{"formula": "Al12CrMoTi2", "sg": "P4/mmm", "case": "+1.5% uniaxial strain along [100]", "xc": "PBEsol", "average volume per atom [Å³ per atom]": 15.1}
{"formula": "Ti2C", "sg": "Fd-3m", "case": "+0.5% biaxial strain in the (001) plane", "xc": "GFN1-xTB (tight binding)", "average volume per atom [Å³ per atom]": 12.8}
{"formula": "La3AgGeS7", "sg": "P63", "case": "+1% biaxial strain in the (0001) plane", "xc": "SevenNet-0+D3(BJ) (machine-learned potential)", "average volume per atom [Å³ per atom]": 22.7}
{"formula": "Mg2CdZnO4", "sg": "P4/mmm", "xc": "PBEsol", "average volume per atom [Å³ per atom]": 10.6}
{"formula": "AlAs4BGa2", "sg": "P3m1", "case": "-3% uniaxial strain along [1-100]", "xc": "r²SCAN+D3(BJ)", "average volume per atom [Å³ per atom]": 19.9}
{"formula": "As2STe2", "sg": "R3m", "xc": "r²SCAN+rVV10", "average volume per atom [Å³ per atom]": 25.1}
{"formula": "Pd", "sg": "Fm-3m", "xc": "PBE", "average volume per atom [Å³ per atom]": 15.3, "expt.": "volume 14.71 Å³/atom (diffraction)"}
{"formula": "phosgenite-type Br2CO3Pb2", "case": "at 2.5 GPa", "xc": "PBEsol", "average volume per atom [Å³ per atom]": 18.5, "expt.": "Br2CO3Pb2 (P4/mbm) at ambient pressure: volume 19.67 Å³/atom (diffraction)"}
{"formula": "body-centered cubic niobium metal", "xc": "WC", "average volume per atom [Å³ per atom]": 17.5, "expt.": "volume 18.56 Å³/atom (diffraction)"}
{"formula": "CaMnO3", "sg": "I4/mcm", "xc": "PBE", "average volume per atom [Å³ per atom]": 10.5}
{"formula": "Bi4IO4P", "sg": "C2/m", "xc": "SevenNet-l3i5 (machine-learned potential)", "average volume per atom [Å³ per atom]": 20.5}
{"formula": "S5TaV", "sg": "I4mm", "xc": "r2SCAN", "average volume per atom [Å³ per atom]": 31.5}